GW (G0W0 from r2SCAN) gives triclinic C6H8B2O4 (P-1) (under biaxial strain of -1.2% in the (010) plane) a calculated minimum direct energy gap of 5.908 eV.
DFT-HSE06 predicts that orthorhombic InAlSbAs (Pmm2) has a calculated minimum direct energy gap of 0.995 eV.
DD-r2SCANH predicts that orthorhombic CaSe2 (Pna21) has a calculated minimum direct energy gap of 2.391 eV.
HSE06+D3 gives triclinic C14H10N4O4 (P-1) (external pressure of 1 GPa) a calculated minimum direct energy gap of 4.212 eV.
GLLB-SC gives rhombohedral Zn3V2O8 (zinc orthovanadate) (R-3m) (under biaxial strain of -2% in the (0001) plane) a calculated minimum direct energy gap of 4.547 eV. As measured, unstrained Zn3V2O8 (Cmce) has a band gap of 2.96 eV (powder, UV-vis absorption edge with integrating sphere).
DFT-r2SCAN predicts that C54 RuAl2 has a calculated minimum direct energy gap of 1.327 eV.
GW (G0W0 from PBE) gives greenockite (cadmium sulphide) (starting from the wurtzite structure) a calculated minimum direct energy gap of 1.963 eV. Experiment gives it a band gap of 2.4 eV (greenockite).
DFT-r2SCAN gives triclinic Lu3CuO6 (P-1) (under uniaxial strain of +1.5% in the [010] direction) a calculated minimum direct energy gap of 0.950 eV.
DFT-HSE06 predicts that tetragonal Sn (tin) (P43212) has a calculated minimum direct energy gap of 0.482 eV. As measured, Sn (α, Fd-3m) has a band gap of 0.0 eV (300 K).
DFT-r2SCAN predicts that orthorhombic Y2ScGaN4 (Pmmm) has a calculated minimum direct energy gap of 0.872 eV.
GLLB-SC predicts that cubic LiCoC4O4 (P-43m) has a calculated minimum direct energy gap of 6.357 eV.
DFT-HSE06 predicts that TiZrSnS6 (R3) (on the lattice of TiVSnS6) has a calculated minimum direct energy gap of 1.631 eV.
HSE06+D3(BJ) predicts that triclinic C6H6N2O2Te (P-1) has a calculated minimum direct energy gap of 3.144 eV and a mh* (harmonic average over directions) of 2.129 m0.
B3PW91 predicts that tetragonal Cs3RbS2 (P-4m2) has a calculated minimum direct energy gap of 3.315 eV.
DFT-HSE06 gives rhombohedral SnSb2Te4 (R-3m) (under uniaxial strain of +0.75% in the [1-100] direction) a calculated minimum direct energy gap of 0.482 eV.
DFT-HSE06 predicts that chalcopyrite silver thiogallate (under biaxial strain of +2.4% in the (100) plane) has a calculated minimum direct energy gap of 2.206 eV, a mh* (harmonic average over directions) of 0.564 m0 and a median energy of optical excitations of 6.901 eV. In experiments on unstrained AgGaS2 (I-42d), the band gap is 2.62 eV (298 K).
DFT-HSE06 gives Y3ScO6 (R-3) (+1.5% uniaxial strain along [0001]) a calculated minimum direct energy gap of 6.141 eV, an E(ε) − E(0) of 1.288 meV per atom and a uniaxial tensile stress (negative in compression) of 2.084 GPa.
rVV10 predicts that C6H6Cl2N2O (P-1) has a calculated minimum direct energy gap of 2.749 eV.
HSE12 predicts that rhombohedral In5Ga2Sb7 (R3m) has a calculated minimum direct energy gap of 0.345 eV.
DFT (LDA) predicts that Ca2MoO5 (C2) (-2.25% biaxial strain in the (001) plane, other dimensions held) has a calculated minimum direct energy gap of 3.105 eV.
rev-vdW-DF2 predicts that As2Se3 (C2/m) has a calculated minimum direct energy gap of 0.579 eV. When As2Se3 (phase not stated) is measured, the smallest direct gap is 2.0 eV (single crystal, 300 K, optical absorption).
HSE06+D3(BJ) gives trigonal GaAs5Se6Te3 (P3m1) (+3% equibiaxial strain in (0001), other strain components zero) a calculated minimum direct energy gap of 0.782 eV.
evGW@r2SCAN gives hexagonal PbSi4O9 (P-6c2) a calculated minimum direct energy gap of 6.000 eV.
AK13 predicts that hexagonal WSe2 (tungsten diselenide) (P-6m2) (external pressure of 8 GPa) has a calculated minimum direct energy gap of 1.970 eV. In the lab, WSe2 (P63/mmc) shows a smallest direct gap of 1.69 eV (as the energy of the A exciton, extrapolated to 0 K, by reflectance contrast spectroscopy, on a flake 20 nm thick).
TPSS predicts that wurtzite copper(I) hydride has a calculated minimum direct energy gap of 1.525 eV.
DFT-HSE06 gives RbLiPbF6 (P312) (on the lattice of RbLiGeF6) a calculated minimum direct energy gap of 5.908 eV.
GW (G0W0 from r2SCAN) gives monoclinic LaSc3As4Se4 (Pm) (under biaxial strain of +0.75% in the (010) plane) a calculated minimum direct energy gap of 0.960 eV.
PBE0@PBE predicts that monoclinic Ge2ZrSnO6 (Pm) has a calculated minimum direct energy gap of 4.763 eV.
B3LYP gives monoclinic ScIn3Se4Te2 (Cm) a calculated minimum direct energy gap of 0.833 eV.
evGW0@r2SCAN predicts that rhombohedral CaZrN2 (R-3m) has a calculated minimum direct energy gap of 2.020 eV.
DFT-PBEsol predicts that rhombohedral Cd3ZnS4 (R-3m) (remark: doubtful: the gap is so narrow that the bands may be crossed or inverted) has a calculated minimum direct energy gap of 0.077 eV.
r2SCANh predicts that monoclinic InGa3Al4As8 (C2) has a calculated minimum direct energy gap of 1.744 eV.